{"compound": "beta-MoB2", "space_group": "R-3m", "method": "DFT-PBEsol", "basal-plane resistivity due to electron-phonon scattering at room temperature [uOhm cm]": 12.78, "phonon-limited resistivity along the c axis at room temperature [uOhm cm]": 6.168, "λ": 0.377, "electronic mean free path ℓ at room temperature [nm]": 9.901, "expt.": "MoB2 (hexagonal, P6/mmm): resistivity 45 μΩ cm"}
{"compound": "cubic perovskite potassium trifluorozincate", "system": "under 6 GPa", "method": "DFT-PBEsol", "Poisson's ratio (Voigt–Reuss–Hill average)": 0.323, "longitudinal sound velocity v_l (polycrystalline) [km/s]": 6.237, "polycrystalline shear wave velocity [km/s]": 3.187, "Θ_D (elastic) [K]": 457.5, "expt.": "KZnF3 (Pm-3m) at ambient pressure: Debye temperature 438 K (295 K, from elastic constants, VRH average of room-temperature elastic constants of Rousseau et al.); KZnF3 (cubic perovskite, Pm-3m) at ambient pressure: Poisson's ratio 0.289 (295 K, Hill average of measured single-crystal elastic constants, ultrasonic pulse), longitudinal speed of sound 5.733 km/s (295 K, isotropic Hill average of measured single-crystal elastic constants, ultrasonic pulse); KZnF3 (perovskite, Pm-3m) at ambient pressure: transverse speed of sound 3.121 km/s (295 K, Hill average of measured single-crystal constants, ultrasonic pulse)"}
{"compound": "cubic niobium(IV) carbide", "system": "under 2.5 GPa", "method": "PET-OMAD-S (machine-learned potential)", "atomic volume [Å³ per atom]": 10.9, "expt.": "NbC (Fm-3m) at ambient pressure: volume 11.16 Å³/atom (diffraction)"}
{"compound": "TiAgIn2", "space_group": "P3m1", "method": "DFT-PBE", "electronic density of states near the Fermi level (within about 0.2 eV) [states/eV per atom]": 0.753, "average Fermi velocity [10⁵ m/s]": 2.647}
{"compound": "rutile stannic oxide", "system": "under biaxial strain of +3% in the (001) plane", "method": "PET-MAD-S 1.6 (machine-learned potential)", "energy difference ΔE with respect to the unstrained lattice [meV/atom]": 19.86, "mean biaxial stress (tension positive) [GPa]": 8.288}
{"compound": "CsSnP", "space_group": "P4/nmm", "method": "DFT-PBEsol", "bulk modulus [GPa]": 12}
{"compound": "CuTaW2", "space_group": "P4mm", "method": "SevenNet-0 (machine-learned potential)", "Hill-averaged shear modulus G_H [GPa]": 30.07, "E_VRH [GPa]": 86.36, "elastic modulus C11 [GPa]": 258.4, "elastic modulus C12 [GPa]": 236.3, "elastic modulus C13 [GPa]": 204.5, "elastic modulus C33 [GPa]": 233.2}
{"compound": "anatase titania", "space_group": "I4_1/amd", "system": "under biaxial strain of -1% in the (001) plane", "method": "GFN1-xTB (tight binding)", "atomic volume [Å³ per atom]": 10.1, "expt.": "unstrained TiO2 (I41/amd): volume 11.35 Å³/atom (298 K, diffraction)"}
{"compound": "antifluorite disodium oxide", "method": "DFT-PBEsol", "remark": "doubtful", "harmonic average of the effective mass of holes over crystal directions [m0]": 4.809}
{"compound": "TaWMoAl", "space_group": "F-43m", "method": "DFT (r2SCAN)", "lowest q = 0 optical phonon frequency ν_opt (minus sign if imaginary) [cm⁻¹]": 103.8}
{"compound": "iron diarsenide (FeAs2)", "space_group": "Pnnm", "system": "uniaxial [100] strain of +1.5%", "method": "DFT-PBEsol", "first-shell As bond distance (max.) [Å]": 2.525, "mean ε_trans [%]": -0.405}
{"compound": "Na2LiCo3O6", "space_group": "C2/m", "method": "DFT-PBEsol", "E_f [eV per atom]": -1.44}